Computed values

Calculations on BiSI in P3m1 with HSE06+D3 yield a V/N of 33.4 Å^3/atom. Experimentally, BiSI (Pnma) has a volume of 29.62 Å³/atom (diffraction).

With PET-MAD-S 1.6 (machine-learned potential), we obtain for B1 ScN (uniaxial [111] strain of +3%) (remark: without LO-TO splitting) a maximum zone-center phonon frequency (no LO-TO splitting) of 343 1/cm. As measured, ScN (Fm-3m) has a highest zone-centre phonon of 340.7 cm⁻¹ (film, spectroscopic ellipsometry).

With HSE06, we obtain for NbSi in Fm-3m (remark: doubtful: it includes the strain energy of another functional's geometry) a heat of formation of -0.27 eV atom⁻¹.

Calculations on AlInSSe2 in Cc with r²SCAN+D3(BJ) yield a low-frequency dielectric constant of 9.6.

Calculations on Sc3Au2Rh in P4/mmm with PBEsol yield a C33 of 176.9 GPa, a C44 of 49.52 GPa, a direction-averaged ωp of 5.518 eV, a basal-plane Drude plasma energy ħω_p of 5.915 eV, an unscreened plasma frequency along c of 4.621 eV and a ρ × λ (directional average) of 9.331 10⁻¹⁶ Ω m².

With vdW-DF-cx, we obtain for Cd2Mg2STe2Se in Amm2 a V/N of 30.1 Å^3/atom.

With r2SCAN, we obtain for ZrRuRh2B in P4/mmm a heat of formation of -0.70 eV atom⁻¹.

With r2SCAN, we obtain for BaScZn2Ge2 in P-3m1 a V/N of 22.1 Å^3/atom.

Calculations on SiGe in P-4m2 (+1% uniaxial strain along [100]) with MACE-MPA-0 (machine-learned potential) yield a V/N of 21.8 Å^3/atom.

Calculations on BaCaIrGa in R3m with r2SCAN yield a bulk resistivity at room temperature of 93.3 μΩ·cm.

Calculations on Ba4Mg3ZnGe4 in I-42m with PBEsol yield a N(E) within ~0.4 eV of EF of 0.195 states/eV per atom, a G_VRH of 24.26 GPa, a VRH-averaged elastic modulus E of 59.32 GPa, an ω_max(Γ) of the simulation cell of 263.3 1/cm, an enthalpy of mixing ΔH_mix from the P4/nmm end members BaMgGe and BaZnGe of 8.653 meV atom⁻¹ and a polycrystalline Poisson's ratio ν (Hill average) of 0.223.

With WC, we obtain for PbAg2S2 in P-3m1 a calculated band-gap energy of 0.24 eV.

Calculations on InB3As4 in R3m (under 10 GPa) with r2SCAN yield a lowest zone-center optical phonon frequency (negative if imaginary) of 27.73 1/cm.

With MGGAC, we obtain for BaFeRuO6 in P312 a calculated band-gap energy of 0.27 eV.

With HSE06, we obtain for CsLiMgS2 in C2/m an a of 13.38 Å, a b of 4.140 Å, a lattice parameter c of 10.43 Å, a crystallographic density Dx of 3.012 g/cm3, a mean NN distance of 2.659 Å and a lattice angle β of the conventional cell of 119.4 °.

With OFR2, we obtain for ZrSn3Se8 in P2/m (remark: doubtful: it includes the strain energy of another functional's geometry) a heat of formation of -0.59 eV atom⁻¹.

Calculations on BaAuSi in P63/mmc with PBEsol yield a C33 of 83.70 GPa, a C44 of 23.58 GPa, a direction-averaged ωp of 4.579 eV, a basal-plane Drude plasma energy ħω_p of 5.443 eV, an unscreened plasma frequency along c of 1.911 eV and a ρ × λ (directional average) of 14.83 10⁻¹⁶ Ω m².

With LDA, we obtain for Ba2TeI2 in R-3m a calculated band-gap energy of 2.47 eV.

With r²SCAN+rVV10, we obtain for In3AlN4 in R3m (remark: doubtful: it includes the strain energy of another functional's geometry) a heat of formation of -0.46 eV atom⁻¹.

With HSE06, we obtain for D022 TaNi3 (ε_biax = -3.6% in the (001) plane) a calculated band-gap energy of 0.00 eV.

Calculations on CuSiAsS in R3m with LDA (remark: doubtful: the gap is so narrow that the bands may be inverted) yield a hole conductivity effective mass (directional harmonic mean) of 0.308 m_0.

Calculations on InGa5Sb3As3 in P3m1 with PBEsol yield a G_VRH of 31.71 GPa, a VRH-averaged elastic modulus E of 80.10 GPa, a C11 of 101.9 GPa, a C12 of 38.37 GPa, a C13 of 25.59 GPa and a C33 of 124.5 GPa.

With LDA, we obtain for NaAlSe2 in I-42d a hole conductivity effective mass (directional harmonic mean) of 0.540 m_0.

Calculations on Ir2Si3 in P-3m1 with PBEsol yield a N(E) within ~0.2 eV of EF of 0.230 states/eV per atom, a G_VRH of 65.92 GPa, a VRH-averaged elastic modulus E of 180.0 GPa, a C11 of 304.2 GPa, a C12 of 194.4 GPa and a C13 of 170.5 GPa.